compound  symmetry  method  result  measured
BaCoF4  Cmc21  RPBE  lattice parameter a 4.281 Å; unit-cell parameter b 15.354 Å; cell parameter along the c axis 6.037 Å  a = 4.21 Å (on the paper's own axes)
Heusler SnZrPd2  -  r2SCAN0  lattice parameter a 6.559 Å  a = 6.561 Å (cubic MnCu2Al-type full Heusler, 300 K, powder XRD)
Cu2O(SO4)  C2/m  r2SCAN+U  lattice parameter a 9.376 Å; unit-cell parameter b 6.298 Å; cell parameter along the c axis 7.644 Å; β 122.25 °  a = 9.355, b = 6.312, c = 7.628 Å (monoclinic dolerophanite, C2/m setting, x-ray diffraction, on the paper's own axes)
chalcopyrite ZnSnP2  I-42d  DFT-r2SCAN  lattice parameter a 5.650 Å; cell parameter along the c axis 11.323 Å  a = 5.651, c = 11.302 Å (chalcopyrite, ordered, X-ray diffraction)
SnSr2S3F2  Pnma  BEEF-vdW  lattice parameter a 6.057 Å; unit-cell parameter b 19.253 Å; cell parameter along the c axis 6.074 Å  a = 5.936, b = 18.842, c = 5.949 Å (diffraction, on the paper's own axes)
zinc-blende GaAs  F-43m  r2SCAN+rVV10  lattice parameter a 5.646 Å  a = 5.653 Å (300 K, bulk)
GdPd3  Pm-3m  DFT-r2SCAN  lattice parameter a 4.127 Å  a = 4.092 Å (cubic AuCu3 type, 300 K, powder X-ray diffraction)
Au3Tm  Pmmn  r2SCAN+D3  lattice parameter a 4.936 Å; unit-cell parameter b 6.014 Å; cell parameter along the c axis 5.064 Å  a = 5.068, b = 6.03, c = 4.93 Å (diffraction, on the paper's own axes)